Computed values

When CrTlCs₂F₆ (space group Fm-3m) is calculated with HSEsol, the magnetic moment is 0.30 μB/atom.
Measurements on Ti2Sr3O7 (I4/mmm) find a volume of 12.92 Å³/atom (diffraction). We ran r²SCAN on Ruddlesden–Popper Ti₂Sr₃O₇ (space group I4/mmm) and found that its atomic volume is 13.0 Å^3/atom.
When NbAg₃S₃Te (space group R3m) is calculated with PET-MAD-S 1.6 (machine-learned potential), the C44 is 11.60 GPa, the Hill-averaged Poisson ratio is 0.278, the longitudinal sound velocity v_l (polycrystalline) is 2.682 km s⁻¹, the polycrystalline shear wave velocity is 1.486 km s⁻¹ and the θ_D from the mean sound velocity is 160.2 K.
When PtMnTe (space group R3m) (-1.5% [1-100] uniaxial strain) is calculated with r²SCAN, the density of states within about 0.4 eV of the Fermi energy is 0.172 states/eV per atom and the maximum local spin moment is 4.289 μB.
When Ru₃Fe (space group Pmm2) is calculated with r²SCAN, the calculated E_gap is 0.00 eV.
We ran SCAN on rhenium triboride (ReB₃) (space group R-3m) (+3% (0001) biaxial strain) and found that its density of states within about 0.2 eV of the Fermi energy is 0.342 states/eV per atom.
When AlAg₂Ti (space group Fm-3m) is calculated with PET-OMat-S (machine-learned potential), the enthalpy of formation is -0.10 eV/atom.
We ran SevenNet-l3i5 (machine-learned potential) on V2Cu5Pd (space group P-4m2) (remark: without LO-TO splitting) and found that its highest phonon wavenumber at q = 0 (without LO–TO splitting) is 247 cm-1.
We ran HSE03+SOC on ZnRu₃Hf₄ (space group P4/mmm) and found that its atomic volume is 17.1 Å^3/atom.
We ran HSE06 on Pb₄CdS₅ (space group I4/mmm) (-2% [100] uniaxial strain) and found that its calculated E_gap is 1.07 eV.
When Pb₂TiLiO₆ (space group R3) (+3% [1-100] uniaxial strain) is calculated with BLYP, the density of states within about 0.2 eV of the Fermi energy is 0.296 states/eV per atom.
We ran HSE06 on TiGaInScO₆ (space group R3) (using the ScInGaCrO₆ cell parameters) and found that its maximum local spin moment is 0.757 μB.
When Ag₈VTi₅ (space group Cmmm) (+2.4% (001) biaxial strain) is calculated with SevenNet-0 (machine-learned potential) (remark: not the ground state), the atomic volume is 17.8 Å^3/atom.
We ran PBEsol on Ni₄CuCo₃ (space group Cm) and found that its atomic volume is 10.5 Å^3/atom.
When GaTi₃N₂ (space group P6₃/mmc) (external pressure of 5 GPa) is calculated with r2SCAN+SOC, the calculated E_gap is 0.00 eV.
We ran r²SCAN on AuPd₂Sr₄ (space group R3m) (ordering with R3m symmetry, 50% of pairs unlike) and found that its atomic volume is 30.3 Å^3/atom.
We ran r²SCAN on BiNi2F9 (space group P321) and found that its magnetic moment is 0.17 μB/atom.
When BaHOBr (space group P63mc) (on the lattice of SrHOBr) is calculated with r²SCAN (remark: doubtful: two programs disagree under PBEsol), the m_h* (harmonic average over directions) is 2.870 m_0.
When Zn3P2O8 (space group P-1) (-2.25% uniaxial strain along [010], other dimensions held) is calculated with N12, the electron effective mass m* is 0.46 m_0.
When Al₃Ag₄MgCa₂ (space group P-4m2) is calculated with PBEsol (remark: without LO-TO splitting), the highest phonon wavenumber at q = 0 (without LO–TO splitting) is 294 cm-1.
When CH4As2Te (space group P21/c) is calculated with rVV10 (remark: without LO-TO splitting), the highest phonon wavenumber at q = 0 (without LO–TO splitting) is 2073 cm-1.
We ran MS0 on RuScK₂O₆ (space group Fm-3m) and found that its enthalpy of formation is -1.90 eV/atom.
We ran r²SCAN on MgY2Ni4Si3 (space group P-4m2) (+0.5% biaxial strain in the (110) plane) and found that its density of states within about 0.2 eV of the Fermi energy is 0.615 states/eV per atom, its elastic strain energy is 0.442 meV atom⁻¹ and its mean in-plane stress (negative in compression) is 0.972 GPa.
When GeH₃Br (space group Cmc2₁) is calculated with r2SCAN+D3(BJ), the lowest q = 0 optical phonon frequency ν_opt (minus sign if imaginary) is 41.73 cm-1.